DFT results

Within DFT (PBEsol), Ge<sub>2</sub>SiN<sub>4</sub> (Imma) (under +5.4% shear between [001] and [100]) (remark: doubtful) is found to have a hole conductivity effective mass (directional harmonic mean) of 0.805 m₀. SnHfW<sub>2</sub>Te<sub>8</sub> (C2/m) was studied in r2SCAN meta-GGA (remark: doubtful: it includes the strain energy of another functional's geometry), where its formation energy per atom equals -0.17 eV atom⁻¹. Within DFT (PBEsol), Hg<sub>3</sub>Ca<sub>2</sub>Ge (R-3m) ([11-20] axis strained by +3%, remaining dimensions unchanged) is found to have an average DOS within approximately ±0.2 eV of the Fermi level of 0.482 states/eV per atom, an E<sub>strain</sub> of 8.576 meV per atom and a σ (uniaxial, tension positive) of 3.590 GPa. Measurements on unstrained VNaO2 (C2/m) find an ordered moment of 0.98 μB (powder, for V). VNaO<sub>2</sub> (R-3m) (+3% equibiaxial strain in (001)) was studied in DFT (PBEsol) (remark: not the ground state), where its largest local magnetic moment (spin contribution) equals 1.831 μ_B, its E<sub>strain</sub> equals 14.00 meV per atom and its average in-plane normal stress (+ tensile, − compressive) equals 7.121 GPa. Within PBE+U, Fe<sub>6</sub>LiNa<sub>2</sub>F<sub>18</sub> (P321) is found to have a formation energy per atom of -2.73 eV atom⁻¹. PbSiAs<sub>2</sub> (P3m1) was studied in DFT (PBEsol), where its V/N equals 26.7 Å3/atom. MgSnP2 (P3m1) was studied in SevenNet-l3i5 (machine-learned potential), where its V/N equals 25.8 Å3/atom. Sn<sub>2</sub>PbBaO<sub>6</sub> (P4/mmm) was studied in DFT (PBE), where its formation energy per atom equals -1.76 eV atom⁻¹. AgCoGe<sub>2</sub> (Pmn2<sub>1</sub>) (at 1.5 gigapascals) was studied in DFT (PBEsol), where its V/N equals 15.0 Å3/atom. Within Stillinger-Weber (force field), ZnCdTe<sub>2</sub> (R3m) is found to have a V/N of 31.0 Å3/atom. monoclinic SnK<sub>2</sub>Cl<sub>6</sub> (+0.8% equibiaxial strain in (010)) was studied in DFT (PBEsol), where its E<sub>strain</sub> equals 0.111 meV per atom and its average in-plane normal stress (+ tensile, − compressive) equals 0.124 GPa. Within DFT (PBE), Zn<sub>3</sub>Sb<sub>2</sub> (Pn-3m) (at 4 gigapascals) is found to have a V/N of 23.8 Å3/atom. Within r2SCAN meta-GGA, CuNaBr<sub>2</sub> (R-3m) (remark: doubtful) is found to have a hole conductivity effective mass (directional harmonic mean) of 1.796 m₀. Within DFT (PBEsol), Ir<sub>3</sub>Mn<sub>3</sub>La<sub>2</sub>Ge<sub>4</sub> (P2/m) (-1.5% equibiaxial strain in (001)) is found to have a net magnetization of 0.54 Bohr magnetons per atom. Within DFT (PBEsol), NiPdCo<sub>2</sub>Ge<sub>4</sub> (Pm) (+0.75% equibiaxial strain in (001)) is found to have a unit-cell edge length a of 5.438 angstrom, a lattice parameter b of 3.385 angstrom, a c of 5.938 angstrom, a theoretical density of 8.713 g cm⁻³, an average nearest-neighbor distance of 2.346 angstrom and a shortest bond length from Co to its first coordination sphere of 2.271 angstrom. Within revPBE, GaCo<sub>2</sub>Nb (P4/mmm) (remark: doubtful: it includes the strain energy of another functional's geometry) is found to have a formation energy per atom of -0.18 eV atom⁻¹. In experiments on unstrained NiCl2 (R-3m), the ordered moment is 2.11 μB (for Ni). Within vdW-DF-C09, NiCl<sub>2</sub> (R-3m) (lattice parameters set to NiBr<sub>2</sub> values) is found to have a largest local magnetic moment (spin contribution) of 1.453 μ_B. TaSbO<sub>5</sub> (Pmc2<sub>1</sub>) was studied in LAK (remark: doubtful), where its hole conductivity effective mass (directional harmonic mean) equals 3.140 m₀. Within EAM (force field), MoW<sub>2</sub> (Fmmm) (+3% uniaxial strain parallel to [100]) is found to have an E<sub>strain</sub> of 16.30 meV per atom and a σ (uniaxial, tension positive) of 10.66 GPa. HgTaO3 (Pm-3m) was studied in DFT (PBE), where its formation energy per atom equals -1.84 eV atom⁻¹. Cd<sub>4</sub>S<sub>2</sub>TeSe (P4mm) was studied in DFT-LDA (remark: doubtful: it includes the strain energy of another functional's geometry), where its formation energy per atom equals -0.38 eV atom⁻¹. Within MACE-MPA-0 (machine-learned potential), Au<sub>3</sub>Be<sub>4</sub>Cd (R3) is found to have a Hill shear modulus of 42.03 GPa, an E<sub>Hill</sub> of 115.1 GPa, a C11 of 198.4 GPa, a C12 of 122.7 GPa, a C13 of 121.9 GPa and a C33 of 190.4 GPa. Within DFT (PBE), FeLa<sub>2</sub>SiO<sub>6</sub> (P-1) (remark: not the ground state) is found to have a formation energy per atom of -2.70 eV atom⁻¹. Within HSE06 hybrid DFT, NiMgPd<sub>2</sub>O<sub>4</sub> (C2/m) is found to have a largest local magnetic moment (spin contribution) of 0.809 μ_B. Within DFT-LDA, Ti<sub>2</sub>HfPb<sub>3</sub>O<sub>9</sub> (Cmmm) is found to have a V/N of 12.4 Å3/atom. Within DFT (PBE), Zn<sub>2</sub>CdMgO<sub>4</sub> (Cm) (+1% equibiaxial strain in (001)) is found to have a V/N of 13.5 Å3/atom. Within DFT (PBEsol), Y4BiAsO4 (C2/m) is found to have a V/N of 18.7 Å3/atom. FeCoSeTe (Pmm2) (-2.25% biaxial strain in the (001) plane, other dimensions held) was studied in RPBE, where its average DOS within approximately ±0.2 eV of the Fermi level equals 0.625 states/eV per atom and its average electron speed at the Fermi level equals 2.958 10⁵ m/s. VTa<sub>3</sub>O<sub>10</sub> (Pm) (-1.5% equibiaxial strain in (100)) was studied in DFT (PBEsol), where its distance from Ta to its farthest first-shell neighbor equals 2.195 angstrom and its relative change in the (100) interplanar spacing equals 1.112 %. TaZr<sub>2</sub>TiSi<sub>4</sub> (Pmm2) (+2.4% uniaxial strain parallel to [010]) was studied in DFT (PBE), where its V/N equals 16.7 Å3/atom. Within DFT (PBEsol), AlInGaScO<sub>6</sub> (Cm) (+1.6% uniaxial strain parallel to [010]) (remark: doubtful) is found to have a hole conductivity effective mass (directional harmonic mean) of 1.931 m₀. hexagonal Li3P (P63/mmc) (+3% biaxial strain in the (0001) plane) was studied in CHGNet 0.3.0 (machine-learned potential), where its minimum optical phonon frequency ω<sub>min</sub> at the Γ point (imaginary modes negative) equals 124.1 cm⁻¹.